DFT results

DFT-PBEsol run on cubic Pt7Sc in Fm-3m finished: calculated density = 19.18 g cm⁻³, formation energy with respect to competing phases = 19 meV per atom, DOS at the Fermi level = 1.13 per eV per atom
RPBE run on monoclinic Cr2HfInK2S8(001) surface in C2/m, slab: large finished: hydrogen adsorption energy calculated with the RPBE functional = -0.21 eV, OH adsorption energy (RPBE) = 0.80 eV, RPBE ΔΔE_ads (H − OH) = -1.01 eV
DFT-PBEsol run on hexagonal Ni2SiTa(10-16) surface in P63/mmc, without spin polarization finished: electron work function = 4.4 eV
revTPSS run on TiTaC2 in I41/amd finished: computed band gap E_g = 0.0 eV
DFT (r2SCAN) run on rhombohedral Al4MgPt3(10-11) surface in R-3m finished: surface energy per unit area = 1.3 J m-2
DFT (r2SCAN) run on tetragonal B3Cr4Re in I4/mcm finished: calculated density = 8.92 g cm⁻³, formation energy with respect to competing phases = 108 meV per atom, cohesion energy = 5.22 eV atom⁻¹, DOS at the Fermi level = 0.62 per eV per atom
r²SCAN+rVV10 run on tetragonal niobium monosulfide(103) surface in I41md finished: surface energy per unit area = 1.5 J m-2
DFT (r2SCAN) run on tetragonal Ba2F5LaS(102) surface in P4/nmm finished: surface energy per unit area = 0.4 J m-2
DD-RSH-CAM with spin-orbit coupling run on IrAsTe in P213 finished: computed band gap E_g = 1.2 eV
DFT (r2SCAN) run on hexagonal AlLaPt2(10-12) surface in P63/mmc finished: electron work function = 3.8 eV
DFT (r2SCAN) run on Ba4Te3 in R-3m finished: average volume per atom = 50 A^3/atom
DFT (r2SCAN) run on LiSn4Se4S4 in F-43m, (210) surface finished: surface energy per unit area = 0.3 J m-2
r²SCAN+rVV10 run on cubic ordered NbPtIn0.75Ga0.25 in P-43m finished: average volume per atom = 20 A^3/atom
DFT (r2SCAN) run on monoclinic Fe13O20 in P21/c finished: average volume per atom = 10 A^3/atom
r²SCAN+rVV10 run on rhombohedral antimony trisulfide in R-3m finished: net spin moment = 0.0 μB per atom
r²SCAN+rVV10 run on monoclinic CuRbS3Si in C2/m finished: incompressibility = 14 GPa
DFT (r2SCAN) run on LiSr3AlSb2Se2 in P21/c, neutral Se vacancy finished: total magnetic moment change ΔM upon vacancy formation = 0.00 μ_B
r²SCAN+rVV10 run on rhombohedral Pt33Te31 in R3m, without spin polarization finished: computed band gap E_g = 0.0 eV
DFT (r2SCAN) run on Pd2Pt3Al2 in Ibam, (010) surface finished: surface energy per unit area = 1.8 J m-2
HSEsol run on triclinic Ge16LiMg15SSb31 in P1 finished: net spin moment = 0.0 μB per atom
DFT (r2SCAN) run on trigonal B8Pb2Zr5 in P-3m1 finished: incompressibility = 115 GPa
DFT (r2SCAN) run on AuCu I finished: average volume per atom = 15 A^3/atom; vs expt.: volume 14.39 Å³/atom (diffraction)
DFT (r2SCAN) run on tetragonal O41Ru12Tl12 in I-4m2 finished: rigidity modulus = 80 GPa, Young's modulus = 206 GPa
DFT (r2SCAN) run on cubic Hf2Ho2O7 in Fd-3m finished: enthalpy of formation = -3.9 eV atom⁻¹
DFT (r2SCAN) run on monoclinic In3O20Re5Tl2 in C2/m finished: net spin moment = 0.0 μB per atom
DFT (r2SCAN) run on Zr5Ge2Si in I4/mcm finished: net spin moment = 0.0 μB per atom
DFT (r2SCAN) run on CrB2 in I41/amd finished: weighted surface energy of the Wulff shape = 2.42 J m-2, proportion of the equilibrium particle surface occupied by the dominant facet type = 45 %, ECS flatness = 1, crystal elongation from the Wulff construction = 1.22, sphericity (Wulff construction) = 0.93, E_f of a 5 nm nanoparticle = -0.194 eV atom⁻¹
DFT (r2SCAN) run on tetragonal BaGe2N4Sc6 in P4/mmm finished: calculated density = 4.64 g cm⁻³, formation energy with respect to competing phases = 166 meV per atom, cohesion energy = 5.58 eV atom⁻¹, DOS at the Fermi level = 0.07 per eV per atom
DFT (r2SCAN) run on LiYGe in P-62m finished: incompressibility = 64 GPa
DFT (r2SCAN) run on orthorhombic Cu6Ga6Mg in Immm finished: incompressibility = 112 GPa
r²SCAN+rVV10 run on triclinic C11InK19N22Sn(-111) surface in P1 finished: surface energy per unit area = 0.3 J m-2
hybrid DFT (HSE06) run on monoclinic CaO9Si4 in C2/m finished: computed minimum direct band gap = 6.67 eV